Simulation summary

InGaAlP3 (P3m1), (11-20) surface, 4.0 Å film / DFT-LDA / ionization potential: 5.85 eV
wurtzite InN (P63mc), (11-20) surface, 7.1 Å film / DFT (PBEsol) / ionization potential: 5.41 eV
Al3P2As (P3m1, no. 156), (11-20) surface, 7.8 Å film / DFT (r2SCAN) / ionization potential: 5.89 eV
Cd2Sn3O8 (C2/m, no. 12), (110) surface, 10.9 Å film / SCAN / ionization potential: 7.00 eV
SiGe3H, nanosheet, with Br for the outermost H / DFT-LDA / ionization potential: 5.52 eV
Hf2ZrTiS8 (P2/m), sheet, 1 layer / vdW-DF-C09 / ionization potential: 6.22 eV
Mg2CdZnO4 (P4mm, no. 99), (110) surface, 4.4 Å film / DFT (PBE) / ionization potential: 4.87 eV
NaZnF3 (Pnma), (001) surface, 5.4 Å film / HSE06@PBE / ionization potential: 9.14 eV
WMoTe4, nanosheet / DFT (PBEsol) / ionization potential: 4.84 eV
Ag2O, (111) surface slab, about 8 Å thick, with S for the outermost O / revPBE / ionization potential: 5.39 eV
GaSe, neutral Se vacancy (V_Se) in a sheet, 36-atom cell / DFT (PBEsol) / ionization potential: 5.52 eV
Pb2SnSe2Te (Imm2, no. 44), (010) surface, 6.2 Å film / AM05 / ionization potential: 4.20 eV
Sc5InN6 (C2/m, no. 12), (100) surface, 9.5 Å film / DFT (PBE) / ionization potential: 3.12 eV
α-quartz GeO2 (P3221, no. 154), (0001) surface, 7.7 Å film / DFT-LDA / ionization potential: 8.52 eV
chalcopyrite CuInSe2, (110) surface, 8.2 Å film / DFT (PBEsol) / ionization potential: 5.04 eV [expt.: CuInSe2 (I-42d): ionisation energy = 5.65 eV (single crystal, (011) face, photoelectron spectroscopy)]
In2GaP2As (Imm2, no. 44), (010) surface, 12.3 Å film / HSE06@PBE / ionization potential: 5.34 eV
AlVC2 (P63mc, no. 186), (10-10) surface, 5.7 Å film / DFT (PBEsol) / ionization potential: 5.22 eV
Sn2SiGe3 (Cm, no. 8), (010) surface, 4.2 Å film, hydrogen-capped / PBE+D3(BJ) / ionization potential: 4.99 eV
TiSiC2 (P63mc, no. 186), (10-10) surface, 14.0 Å film / DFT (PBE) / ionization potential: 4.80 eV
CaSc2ZrO6 (P21/c), (010) surface, 5.1 Å film / DFT (PBEsol) / ionization potential: 5.17 eV
BiSbTe3, nanosheet / DFT (PBEsol) / ionization potential: 5.13 eV
GaAlAs2 (P3m1, no. 156), (11-20) surface, 6.0 Å film / hybrid DFT (HSE06) / ionization potential: 5.81 eV
WSSe (R3m), sheet, 2 layers / DFT-LDA (remark: doubtful) / ionization potential: 5.92 eV
alpha-quartz-type BeF2, (0001) surface, 8.7 Å film / PW91 / ionization potential: 9.75 eV